Computed values

Crystal  Symmetry  Case  Theory  Remark  Result  expt.
SnGe₃Se₄  C2/m  -  r2SCAN+rVV10  -  calculated band gap E_g 0.00 eV  -
Cd3Hg3Zn2Se8  Cmm2  +0.8% biaxial strain in the (001) plane  DFT (PBEsol)  -  average volume per atom 26.9 Å3/atom  -
MnCr₂O₄  I4₁md  -1.5% biaxial strain in the (100) plane  DFT (PBEsol)  -  highest spin magnetic moment among all atomic sites 4.181 μB; E_strained − E_unstrained 3.820 meV atom⁻¹; average in-plane stress (σ_xx + σ_yy)/2 (tensile > 0) -3.636 GPa  -
SnO  -  two-dimensional (2D) nanosheet  DFT (LDA)  -  calculated band gap E_g 2.95 eV  -
Li₂TaNbO₆  R3  -1% uniaxial strain along [0001]  PET-OMAD-S (machine-learned potential)  -  E_strained − E_unstrained 0.654 meV atom⁻¹; applied uniaxial stress (σ > 0 for tension) -1.995 GPa  -
AlB2-type YB₂  P6/mmm  -2% biaxial strain in the (0001) plane  PET-MAD-S 1.6 (machine-learned potential)  without LO-TO splitting  maximum zone-center phonon frequency (no LO-TO splitting) 618 cm⁻¹  -
InP  -  +2.4% biaxial strain in the (001) plane, other dimensions held  DFT (LDA)  doubtful: the gap is so narrow that the bands may be crossed or inverted  calculated band gap E_g 0.08 eV  unstrained InP (sphalerite, F-43m): band gap 1.35 eV (at Γ)
InAl5N5As  P3m1  -  DFT (PBEsol)  -  average volume per atom 12.8 Å3/atom  -
In₃GaTe₂S₂  P3m1  +0.75% biaxial strain in the (0001) plane  r2SCAN+D3(BJ)  -  hole conductivity effective mass (directional harmonic mean) 0.307 mₑ; E_strained − E_unstrained 0.847 meV atom⁻¹; average in-plane stress (σ_xx + σ_yy)/2 (tensile > 0) 0.638 GPa  -
MgMn₂Se₄  Fd-3m  spins ferromagnetic  DFT (LDA)  -  highest spin magnetic moment among all atomic sites 2.102 μB  -
Sc₂InN₃  P-3m1  -  MS2  -  hole conductivity effective mass (directional harmonic mean) 0.415 mₑ  -
Ag  Fm-3m  -  DFT (PBE)  -  Poisson's ratio ν_H in the Hill approximation 0.361; longitudinal sound speed in the polycrystalline material 3.574 km s⁻¹; polycrystalline transverse sound velocity 1.665 km s⁻¹; elastic Debye temperature θ_D 213.7 K  Poisson's ratio 0.37 (polycrystal, 295 K), longitudinal speed of sound 3650 m/s (298 K), transverse speed of sound 1.61 km/s (isotropic), Debye temperature 215 K (representative value)
tetragonal BaTiO₃  P4mm  -  hybrid DFT (HSE06)  -  calculated band gap E_g 3.23 eV  band gap 3.2 eV (tetragonal)
ScCu₂InO₄  P2/m  -1.5% uniaxial strain along [100]  DFT (PBEsol)  -  average volume per atom 13.1 Å3/atom  -
ilmenite-type MnGeO₃  -  -  PET-OMat-S (machine-learned potential)  -  average volume per atom 10.9 Å3/atom  MnGeO3 (Pbca): volume 12.07 Å³/atom (diffraction)
Au₂ZnGeS₄  I-42m  -  DFT (PBEsol)  -  average volume per atom 20.7 Å3/atom  -
orthorhombic CaCl2  Pnnm  -2.4% biaxial strain in the (010) plane  DFT (PBE)  -  average volume per atom 28.4 Å3/atom  unstrained CaCl2 (Pnnm): volume 28.09 Å³/atom (diffraction)
ScGaN₂  P3m1  -  DFT (LDA)  -  calculated band gap E_g 2.02 eV  -
SrAuAs  P6₃/mmc  -  DFT (PBE)  -  wavenumber of the lowest-lying optical phonon at the Brillouin zone centre (negative if imaginary) 48.36 cm⁻¹  -
Na₃SbS₄  I-43m  -  DFT (PBEsol)  -  calculated band gap E_g 1.83 eV  -
Ge2Sb2Te5  Cm  +2% biaxial strain in the (001) plane  CHGNet 0.3.0 (machine-learned potential)  -  average volume per atom 31.9 Å3/atom  -
SnSiO₄  P2  +1% biaxial strain in the (001) plane  DFT (PBE)  -  average volume per atom 16.1 Å3/atom  -
HfZrTi₂N₄  F222  -  DFT (r2SCAN)  -  average volume per atom 10.8 Å3/atom  -
Cu₂NiSn  Amm2  +2.4% uniaxial strain along [010]  DFT (PBEsol)  -  DOS within ~0.2 eV of E_F 0.449 states/eV per atom; E_strained − E_unstrained 2.424 meV atom⁻¹; applied uniaxial stress (σ > 0 for tension) 2.301 GPa  -